Simulation summary

Q: What does DFT-r2SCAN give for La2CoTiO6 (space group Fm-3m) (remark: not the ground state)?
A: The electronic DOS in a window of about ±0.2 eV centered on the Fermi energy is 0.476 states/eV per atom, the spin polarization around the Fermi energy is -100 % and the maximum site-projected spin moment is 2.664 Bohr magnetons.
Experimentally, La2CoTiO6 (P21/c) has an ordered moment of 2.88 μB (for Co, 1.5 K, neutron powder diffraction).

Task: estimate the DFT-r2SCAN result for PbGe7 (space group I-42m, no. 121).
Answer: electronic DOS in a window of about ±0.2 eV centered on the Fermi energy 0.031 states/eV per atom

Task: estimate the optB88-vdW result for MnCo (space group P-6m2, no. 187) (fixed TiCo cell).
Answer: electronic DOS in a window of about ±0.2 eV centered on the Fermi energy 1.399 states/eV per atom, mean Fermi speed 2.311 10⁵ m/s, spin polarization around the Fermi energy 2.65 % and maximum site-projected spin moment 3.158 Bohr magnetons

Q: What does revTPSS give for Ni2PI (space group P3m1, no. 156)?
A: The electronic DOS in a window of about ±0.2 eV centered on the Fermi energy is 0.981 states/eV per atom and the mean Fermi speed is 2.570 10⁵ m/s.

Q: What does PBEsol+D3 give for Ga3AlN2P2 (space group Cm, no. 8)?
A: The electronic DOS in a window of about ±0.2 eV centered on the Fermi energy is 0.035 states/eV per atom.

Q: What does DFT-PBE give for Ni3AgIn6 (space group P3m1, no. 156) (under biaxial strain of -3.6% in the (11-20) plane)?
A: The electronic DOS in a window of about ±0.2 eV centered on the Fermi energy is 0.273 states/eV per atom.

Q: What does PW91 give for ZnGeN2 (space group P-6m2, no. 187)?
A: The electronic DOS in a window of about ±0.2 eV centered on the Fermi energy is 0.400 states/eV per atom.

Q: What does DFT-r2SCAN give for Al3NSb2 (space group P3m1, no. 156)?
A: The electronic DOS in a window of about ±0.2 eV centered on the Fermi energy is 0.155 states/eV per atom.

Task: estimate the rev-vdW-DF2 result for MoSbI (space group P-6m2) (on the lattice of MoAsI).
Answer: electronic DOS in a window of about ±0.2 eV centered on the Fermi energy 0.870 states/eV per atom

Q: What does DFT-PBE give for fluorite-type CoSi2 (space group Fm-3m)?
A: The electronic DOS in a window of about ±0.2 eV centered on the Fermi energy is 0.349 states/eV per atom and the mean Fermi speed is 7.429 10⁵ m/s.

Q: What does DFT (LDA) give for TaWS4 (space group P-6m2) (on the lattice of TaWSe4)?
A: The electronic DOS in a window of about ±0.2 eV centered on the Fermi energy is 0.423 states/eV per atom.

Task: estimate the DFT-PBEsol result for Pt2Pd2GeSi3 (space group Pm, no. 6) (-3.6% axial strain in the [100] direction).
Answer: electronic DOS in a window of about ±0.2 eV centered on the Fermi energy 0.266 states/eV per atom, strain-induced change in total energy 12.15 meV atom⁻¹ and uniaxial stress (tension positive) -7.464 GPa

Task: estimate the DFT (LDA) result for HfWN2 (space group P-6m2, no. 187).
Answer: electronic DOS in a window of about ±0.2 eV centered on the Fermi energy 0.177 states/eV per atom and mean Fermi speed 2.887 10⁵ m/s

Task: estimate the DFT-r2SCAN result for NbMo (space group Cmm2, no. 35) (under biaxial strain of -1% in the (001) plane).
Answer: electronic DOS in a window of about ±0.2 eV centered on the Fermi energy 0.639 states/eV per atom, strain-induced change in total energy 3.564 meV atom⁻¹ and mean in-plane stress (negative in compression) -3.172 GPa

Q: What does BLYP give for L12 Ni3Fe?
A: The electronic DOS in a window of about ±0.2 eV centered on the Fermi energy is 0.809 states/eV per atom, the mean Fermi speed is 2.982 10⁵ m/s, the spin polarization around the Fermi energy is -62.61 % and the maximum site-projected spin moment is 2.843 Bohr magnetons.
Experiment gives it an ordered moment of 2.97 μB (Cu3Au type, for Fe, ordered, neutron diffraction).

Q: What does DFT-PBE give for NiAuSn8 (space group C222, no. 21) (under biaxial strain of +2.4% in the (100) plane)?
A: The electronic DOS in a window of about ±0.2 eV centered on the Fermi energy is 0.414 states/eV per atom.

Q: What does rSCAN give for HfTlAlBi2 (space group P-4m2, no. 115)?
A: The electronic DOS in a window of about ±0.2 eV centered on the Fermi energy is 0.620 states/eV per atom.

Task: estimate the DFT-PBE result for PtGe (space group Pnma, no. 62) (fixed NiGe cell).
Answer: electronic DOS in a window of about ±0.2 eV centered on the Fermi energy 0.191 states/eV per atom

Q: What does DFT-PBE give for TaWSi4 (space group C2/m) (+2.4% biaxial strain in the (010) plane)?
A: The electronic DOS in a window of about ±0.2 eV centered on the Fermi energy is 0.272 states/eV per atom, the strain-induced change in total energy is 18.04 meV atom⁻¹ and the mean in-plane stress (negative in compression) is 8.063 GPa.

Q: What does DFT-PBE give for VTiO4 (space group Cmmm, no. 65) (fixed GeTiO4 cell)?
A: The electronic DOS in a window of about ±0.2 eV centered on the Fermi energy is 0.517 states/eV per atom, the spin polarization around the Fermi energy is 99.77 % and the maximum site-projected spin moment is 0.761 Bohr magnetons.

Task: estimate the DFT-PBE result for Li4NiPdAs4 (space group C2/m, no. 12) (under biaxial strain of +0.5% in the (001) plane).
Answer: electronic DOS in a window of about ±0.2 eV centered on the Fermi energy 0.194 states/eV per atom

Task: estimate the DFT-PBEsol result for HfNbTi2Si4 (space group Pmmm, no. 47) (under biaxial strain of +2% in the (001) plane).
Answer: electronic DOS in a window of about ±0.2 eV centered on the Fermi energy 0.589 states/eV per atom, strain-induced change in total energy 5.422 meV atom⁻¹ and mean in-plane stress (negative in compression) 2.836 GPa

Task: estimate the WC result for Cd3WS6 (space group Fm-3m, no. 225).
Answer: electronic DOS in a window of about ±0.2 eV centered on the Fermi energy 0.813 states/eV per atom

Task: estimate the DFT-PBE result for SrYIr4C4 (space group F222, no. 22) (6 GPa).
Answer: electronic DOS in a window of about ±0.2 eV centered on the Fermi energy 0.402 states/eV per atom

Task: estimate the MS2 result for TaWMo3As5 (space group P3m1, no. 156) (fixed TaWMo3P5 cell).
Answer: electronic DOS in a window of about ±0.2 eV centered on the Fermi energy 0.372 states/eV per atom

Q: What does WC give for InLiO (space group P4/mmm, no. 123) (remark: doubtful)?
A: The electronic DOS in a window of about ±0.2 eV centered on the Fermi energy is 0.156 states/eV per atom.

Task: estimate the AM05 result for WNi2Al (space group Fm-3m).
Answer: electronic DOS in a window of about ±0.2 eV centered on the Fermi energy 0.651 states/eV per atom

Q: What does DFT-PBE give for half-Heusler NiMnSb (space group F-43m)?
A: The electronic DOS in a window of about ±0.2 eV centered on the Fermi energy is 0.254 states/eV per atom, the mean Fermi speed is 7.873 10⁵ m/s, the spin polarization around the Fermi energy is 94.41 % and the maximum site-projected spin moment is 3.687 Bohr magnetons.
Experiment gives NiMnSb (F-43m) an ordered moment of 3.85 μB (half-Heusler, for Mn, spin moment only, XMCD sum rules).

Q: What does DFT-PBEsol give for Ag6InSn (space group P4/mmm, no. 123) (under biaxial strain of -3% in the (001) plane)?
A: The electronic DOS in a window of about ±0.2 eV centered on the Fermi energy is 0.288 states/eV per atom and the mean in-plane stress (negative in compression) is -3.498 GPa.

Task: estimate the DFT-PBE result for ZrHf2NbN4 (space group Cmmm, no. 65) (-2.4% axial strain in the [010] direction).
Answer: electronic DOS in a window of about ±0.2 eV centered on the Fermi energy 0.361 states/eV per atom, strain-induced change in total energy 12.40 meV atom⁻¹ and uniaxial stress (tension positive) -15.23 GPa

Task: estimate the DFT (LDA) result for Hf2TiSe6 (space group P-3m1).
Answer: electronic DOS in a window of about ±0.2 eV centered on the Fermi energy 0.152 states/eV per atom

Q: What does DFT-PBE give for HfNb2CN2 (space group P3m1, no. 156) (under biaxial strain of +1.5% in the (0001) plane)?
A: The electronic DOS in a window of about ±0.2 eV centered on the Fermi energy is 0.390 states/eV per atom.